Calculated properties

tetragonal Br1 I1 Li2 (#123) / PBEsol / Debye temperature (elastic): 234.6 K
rock-salt HfC, biaxially strained by -1% in the (001) plane / PET-OMAD-S (machine-learned potential) / volume per atom: 12.0 Å^3/atom
rock-salt CdS (#225) / PET-OMat-S (machine-learned potential) / volume per atom: 20.9 Å^3/atom; vs lab value: CdS (F-43m): volume 24.81 Å³/atom (diffraction)
tetragonal Mg1 Sb2 (#140) / r2SCAN / lowest q = 0 optical phonon frequency ν_opt (minus sign if imaginary): -45.68 1/cm
rhombohedral Al2 In1 N4 Sc1 (#166) / PET-MAD-S 1.6 (machine-learned potential) / lowest q = 0 optical phonon frequency ν_opt (minus sign if imaginary): 124.4 1/cm / direction-averaged lattice contribution to the thermal conductivity at room temperature: 11.70 W/m-K / in-plane (⊥ c) lattice thermal conductivity at room temperature: 12.82 W/m-K / phonon thermal conductivity along the c-axis at room temperature: 9.449 W/m-K / mean phonon thermal conductivity κph at room temperature, excluding phonon-isotope scattering: 11.71 W/m-K
rhombohedral Al4 As1 P3 (#160) / PET-MAD-S 1.6 (machine-learned potential) / B0: 77 GPa
orthorhombic N4 Ti1 Zr3 (#65) / PET-OMat-S (machine-learned potential) / volume per atom: 11.6 Å^3/atom
cubic Cu2 Ga1 Ti1 (#225) / PBEsol / theoretical density: 7.755 g/cm3 / mean nearest-neighbour (NN) spacing: 2.572 Å / lattice parameter a: 5.940 Å / mean Ga-site bond distance (CN = 8): 2.572 Å